{"compound": "Ga4SeS3", "space_group": "Pm", "method": "GW (G₀W₀@PBEsol)", "calculated energy band gap [eV]": 2.66}
{"compound": "AgReO4 (silver(I) perrhenate)", "space_group": "I4_1/a", "method": "r2SCAN", "stiffness matrix element C33 [GPa]": 68.12, "stiffness matrix element C44 [GPa]": 11.97, "Poisson's ratio (Voigt–Reuss–Hill average)": 0.378, "polycrystalline longitudinal sound velocity [km/s]": 3.023, "transverse wave speed cT in a polycrystalline solid [km/s]": 1.337, "Debye temperature derived from elastic moduli [K]": 186.8}
{"compound": "MgZnO2", "space_group": "P4/mmm", "system": "+1% biaxial strain in the (001) plane", "method": "r2SCAN", "strain energy per atom [meV atom⁻¹]": 1.578, "half-trace of the in-plane stress tensor (compression negative) [GPa]": 2.764}
{"compound": "B1 titanium(IV) carbide", "system": "at 2.5 GPa", "method": "GFN1-xTB (tight binding)", "remark": "without LO-TO splitting", "highest phonon wavenumber at q = 0 (without LO–TO splitting) [cm⁻¹]": 390}
{"compound": "RuMoCN", "space_group": "P-6m2", "system": "at 2 GPa", "method": "PBEsol", "V/N [A^3/atom]": 9.8}
{"compound": "M-yttrium orthotantalate", "measured": "b = 10.931 Å (powder X-ray diffraction, on the paper's own axes); YTaO4 (phase not stated): density 7.5 g/cm³ (Nb-activated phosphor)", "method": "PBEsol", "mass density [g/cm^3]": 7.641, "mean nearest-neighbor separation [Å]": 1.966, "cell parameter a [Å]": 6.937, "cell parameter along the b axis [Å]": 10.90, "c-axis length [Å]": 5.043, "lattice parameter β (conventional cell) [deg]": 130.4}
{"compound": "BaSrZr2O6", "space_group": "Pmm2", "method": "PBEsol", "formation enthalpy [eV per atom]": -3.39}
{"compound": "Li2VNbSe6", "space_group": "P4/m", "method": "PBEsol", "mass density [g/cm^3]": 4.998, "mean nearest-neighbor separation [Å]": 2.529, "cell parameter a [Å]": 6.511, "c-axis length [Å]": 4.950, "average distance from the V site to its 6 nearest neighbors [Å]": 2.454}
{"compound": "LiBi", "space_group": "P4/mmm", "system": "+0.8% uniaxial strain along [100]", "method": "MACE-MPA-0 (machine-learned potential)", "wavenumber of the lowest-lying optical phonon at the Brillouin zone centre (negative if imaginary) [cm⁻¹]": 159.1}
{"compound": "Al3InN4", "space_group": "C2/m", "method": "PBE", "mass density [g/cm^3]": 5.414, "mean nearest-neighbor separation [Å]": 2.048, "cell parameter a [Å]": 9.959, "cell parameter along the b axis [Å]": 2.988, "c-axis length [Å]": 5.267, "lattice parameter β (conventional cell) [deg]": 99.76}
{"compound": "FeF2 (iron difluoride)", "space_group": "P4_2/mnm", "system": "+2% uniaxial strain along [110], other dimensions held", "measured": "unstrained FeF2 (P42/mnm): ordered moment 4.05 μB (for Fe, at a low temperature)", "method": "LDA", "remark": "not the ground state", "average DOS within approximately ±0.2 eV of the Fermi level [states/eV per atom]": 0.589, "spin polarisation near the Fermi level [%]": -100, "largest single-site spin moment (m_max) [Bohr magnetons]": 3.796}
{"compound": "Ru2Rh3CoAl6", "space_group": "Pmmm", "method": "r2SCAN", "formation enthalpy [eV per atom]": -0.94}
{"compound": "Ti2MoPtSi4", "space_group": "Pm", "method": "PET-MAD-S 1.6 (machine-learned potential)", "Voigt–Reuss–Hill shear modulus [GPa]": 55.14, "E_VRH [GPa]": 147.8, "Poisson's ratio (Voigt–Reuss–Hill average)": 0.340, "polycrystalline longitudinal sound velocity [km/s]": 5.722, "transverse wave speed cT in a polycrystalline solid [km/s]": 2.815, "Debye temperature derived from elastic moduli [K]": 382.5}
{"compound": "InB2N2Sb", "space_group": "P3m1", "method": "r2SCAN+rVV10", "average DOS within approximately ±0.2 eV of the Fermi level [states/eV per atom]": 0.123}
{"compound": "hexagonal cupric selenide", "method": "PBE+D3(BJ)", "average DOS within approximately ±0.4 eV of the Fermi level [states/eV per atom]": 0.340}
{"compound": "MnNi3O4", "space_group": "P2/m", "system": "+1% biaxial strain in the (001) plane", "method": "SevenNet-l3i5 (machine-learned potential)", "strain energy per atom [meV atom⁻¹]": 1.912, "half-trace of the in-plane stress tensor (compression negative) [GPa]": 3.053}